Q: What does B3LYP give for Pb$_{2}$VO$_{2}$(SeO$_{3}$)$_{2}$Cl [P2$_{1}$, monoclinic] (structure relaxed at the r²SCAN level)?
A: The computed E$_{g}$ is 2.82 eV.
When Pb2VO2(SeO3)2Cl (monoclinic) is measured, the band gap is 2.41 eV.

Q: What does GGA-PBEsol give for LaAu [Pnma, orthorhombic]?
A: The mean atomic volume is 26.4 Å3/atom.

Task: estimate the r2SCAN+rVV10 result for body-centered cubic Li.
Answer: K$_{0}$ 13 GPa
Experiment gives it a bulk modulus of 11.8 GPa (bcc).

Task: estimate the r2SCANh result for YbB$_{6}$ [Pm$\bar{3}$m, cubic].
Answer: Debye temperature T$_{D}$ 627 K
Measurements on it find a Debye temperature of 265 K (298 K, from elastic constants, derived from measured elastic constants).

Task: estimate the MS2 result for demicheleite-(I) (BiSI) [Pnma].
Answer: ΔH$_{f}$ -0.41 eV atom⁻¹
Measurements on it find a formation enthalpy of -121.2 kJ/mol (powder, 298 K, EMF with an ionic-liquid electrolyte).

Task: estimate the r2SCAN+rVV10 result for Ag2MoI4O14 [C2/c].
Answer: cohesive energy (E$_{c}$) 3.44 eV atom⁻¹

Task: estimate the G0W0@r2SCAN result for eulytine-type Bi$_{4}$Ge$_{3}$O$_{12}$ (structure relaxed at the r²SCAN level).
Answer: computed E$_{g}$ 5.63 eV
In the lab, it shows a band gap of 4.1 eV (eulytite, 298 K, approximate).

Q: What does r2SCAN+D4 give for cubic Laves phase ScIr$_{2}$?
A: The lattice parameter along the a axis is 7.339 Å.
Experimentally, it has a = 7.348 Å (C15).

Task: estimate the B3LYP result for B$_{4}$C [Cm, monoclinic] (structure relaxed at the r²SCAN level).
Answer: computed E$_{g}$ 4.32 eV
As measured, B4C (icosahedral, R-3m) has a band gap of 2.0 eV.

Task: estimate the B3LYP result for Sm2Ti2O5S2 [I4/mmm] (remark: 4f levels left out).
Answer: computed E$_{g}$ 2.26 eV
In the lab, it shows a band gap of 2.0 eV (approximate value).

Q: What does HSEsol give for TiS$_{3}$ [P2$_{1}$/m, monoclinic]?
A: The lattice parameter along the a axis is 4.920 Å, the b-axis lattice constant is 3.366 Å, the c-axis lattice parameter is 8.913 Å and the unit cell parameter beta is 97.38 deg.
As measured, it has a = 4.968, b = 3.401, c = 8.81 Å (295 K, powder X-ray diffraction, on the paper's own axes).

Task: estimate the vdW-DF3-opt2 result for Al.
Answer: mean atomic volume 16.4 Å3/atom
When Al (Fm-3m) is measured, the volume is 16.60 Å³/atom (diffraction).

Task: estimate the revTPSS result for rock-salt NaF.
Answer: K$_{0}$ 44 GPa
In experiments on it, the bulk modulus is 46.5 GPa (NaCl structure, 298 K, adiabatic).

Q: What does HSE06+D3 give for rock-salt LaP [Fm-3m]?
A: The lattice parameter along the a axis is 5.957 Å.
As measured, LaP (Fm-3m) has a = 6.02 Å (cubic).

Q: What does vdW-DF3-opt2 give for C40 NbSi$_{2}$?
A: The lattice parameter along the a axis is 4.802 Å and the c-axis lattice parameter is 6.602 Å.
In the lab, it shows a = 4.785, c = 6.576 Å (CrSi2 type (C40), X-ray diffraction).

Task: estimate the r2SCAN0 result for CeRh3 [Pm-3m].
Answer: total magnetic moment per atom 0.00 μ_B/atom

Q: What does SCAN give for 3R-ZrCl2 [R3m]?
A: The lattice parameter along the a axis is 3.398 Å and the c-axis lattice parameter is 19.883 Å.
In the lab, ZrCl2 (R3m) shows a = 3.382, c = 19.378 Å (3-layer polytype, single crystal, single-crystal X-ray diffraction).

Q: What does revPBE give for KH [Fm$\bar{3}$m, cubic]?
A: The lattice parameter along the a axis is 5.824 Å.
As measured, it has a = 5.708 Å (fcc).

Q: What does optB86b-vdW give for Ag2In2GeSe6 [Cc]?
A: The ΔH$_{f}$ is -0.32 eV atom⁻¹.

Task: estimate the r2SCAN+rVV10 result for C15 HfV$_{2}$ [Fd$\bar{3}$m, cubic].
Answer: shear modulus (isotropic average) 31.5 GPa, tensile modulus (isotropic) 87.0 GPa and Poisson coefficient ν in the isotropic approximation 0.381
Experimentally, it has a Poisson's ratio of 0.37 (300 K, ultrasonic).

Task: estimate the GGA-PBEsol result for A15 V3Si [Pm-3n].
Answer: ΔH$_{f}$ -0.51 eV atom⁻¹
Experiment gives it a formation enthalpy of -36 kcal/mol, or -0.39 eV/atom (298 K).

Task: estimate the r2SCAN+D3 result for alpha-NbO2 [I41/a].
Answer: ΔH$_{f}$ -2.79 eV atom⁻¹
As measured, it has a formation enthalpy of -796.2 kJ/mol (298 K).

Q: What does AM05 give for Heusler Mn$_{2}$VAl?
A: The mean atomic volume is 11.8 Å3/atom.

Q: What does r2SCAN meta-GGA give for alpha-MnSO$_{4}$?
A: The ΔH$_{f}$ is -1.73 eV atom⁻¹.
Measurements on it find a formation enthalpy of -254.6 kcal/mol (298 K, evaluated from literature data).